Calculated properties

Formula & Space group & Theory & Result & lab value \\
\hline
lutetium osmium boride LuOs$_2$B$_3$ & Cmcm & r2SCAN meta-GGA & crystallographic density D$_x$ 14.68 g/cc; formation energy ΔE$_{cp}$ relative to the most competing phases 61 meV atom⁻¹; cohesive energy 7.04 eV atom⁻¹; DOS at E$_F$ 0.23 per eV per atom & - \\
calcium ruthenium boride CaRu$_2$B$_2$ & Fddd & r2SCAN meta-GGA & crystallographic density D$_x$ 6.06 g/cc; cohesive energy 5.81 eV atom⁻¹; DOS at E$_F$ 0.51 per eV per atom & - \\
Th2S3-type titanium(III) oxide & Pnma & DFT (PBE) & volume per atom 9 A^3/atom & Ti2O3 (R-3c): volume = 10.53 Å³/atom (diffraction) \\
neodymium rhodium aluminum silicide NdRhAl$_4$Si$_2$ & P4/mmm & DFT (PBE) & crystallographic density D$_x$ 4.72 g/cc; formation energy ΔE$_{cp}$ relative to the most competing phases -3 meV atom⁻¹; DOS at E$_F$ 0.24 per eV per atom & - \\